Calculated properties

At the DFT-HSE06 level, LT-TiPtGe (+1.2% biaxial strain in the (110) plane) shows a volume of 17.6 Å³/atom.
At the WC level, CaGa2 (space group R-3m) shows a volume of 23.9 Å³/atom.
At the DFT-PBEsol level, LaAlP<sub>2</sub>O<sub>6</sub> (space group R-3m) (at 15 GPa) shows a volume of 10.4 Å³/atom.
At the DFT-r2SCAN level, Mo2Ga2C (space group P63/mmc) shows a volume of 14.5 Å³/atom.
According to PET-OMat-S (machine-learned potential), TaMoCo<sub>3</sub>Ni<sub>3</sub> (space group Amm2) has a volume of 11.9 Å³/atom.
According to DFT-PBEsol, VSi<sub>4</sub>C<sub>4</sub>Sn (space group Cm) has a volume of 11.9 Å³/atom.
According to HSEsol, MnNbGaC (space group P-6m2) has a volume of 13.2 Å³/atom.
At the DFT-r2SCAN level, BaIrRhP2 (space group I-4m2) shows a volume of 19.9 Å³/atom.
According to BEEF-vdW, CaMnWO<sub>6</sub> (space group P312) has a volume of 12.8 Å³/atom.
At the r2SCAN+rVV10+SOC level, UCoGa5 (space group P4/mmm) (+1.5% biaxial strain in the (001) plane) shows a volume of 16.9 Å³/atom. As measured, unstrained UCoGa5 (P4/mmm) has a volume of 17.21 Å³/atom (diffraction).
At the DFT-r2SCAN level, ScCrW<sub>4</sub> (space group Cm) (at 6 GPa) shows a volume of 15.4 Å³/atom.
At the DFT-HSE06 level, ordered Cd<sub>0.4</sub>Zn<sub>0.6</sub>Se<sub>0.6</sub>Te<sub>0.4</sub> (space group R3m) (at 0.5 GPa) shows a volume of 27.5 Å³/atom.
At the DFT (LDA) level, WReS2Te2 (space group Cm) (at 4 GPa) shows a volume of 19.5 Å³/atom.
At the DFT-PBEsol level, NiAgCu<sub>12</sub>Ge<sub>2</sub> (space group Imm2) shows a volume of 12.0 Å³/atom.
At the DFT-r2SCAN level, Ga<sub>4</sub>As<sub>3</sub>F<sub>3</sub> (space group Cm) shows a volume of 18.6 Å³/atom.
According to N12, wurtzite-derived Mg<sub>2</sub>PN<sub>3</sub> (+0.75% uniaxial strain along [001]) has a volume of 10.5 Å³/atom. Measurements on unstrained Mg2PN3 (Cmc21) find a volume of 10.87 Å³/atom (diffraction).
At the DFT-PBEsol level, NaMgBiI<sub>6</sub> (space group P312) shows a volume of 38.6 Å³/atom.
At the SevenNet-0 (machine-learned potential) level, Ho<sub>2</sub>CN<sub>2</sub>O<sub>2</sub> (space group P-3m1) (at 10 GPa) shows a volume of 13.0 Å³/atom.
According to DFT-PBEsol, CaLaPt<sub>2</sub>Ni<sub>6</sub>B<sub>2</sub> (space group P6/mmm) (-2% biaxial strain in the (0001) plane) has a volume of 12.9 Å³/atom.
At the MACE-MPA-0 (machine-learned potential) level, CaIrCoSi<sub>2</sub> (space group C2) shows a volume of 16.0 Å³/atom.
According to PET-OMat-S+D3(BJ) (machine-learned potential), ordered CsCaAs<sub>0.25</sub>P<sub>0.25</sub>Sb<sub>0.5</sub> (space group C2) has a volume of 38.6 Å³/atom.
At the PET-OMAD-S (machine-learned potential) level, Sr<sub>2</sub>HgSn (space group Fm-3m) shows a volume of 31.2 Å³/atom.
At the MS-PBEl level, Ti2AlRuN4 (space group P-6m2) shows a volume of 9.7 Å³/atom.
At the DFT-r2SCAN level, PtCuO<sub>2</sub> (space group P2/m) shows a volume of 12.0 Å³/atom.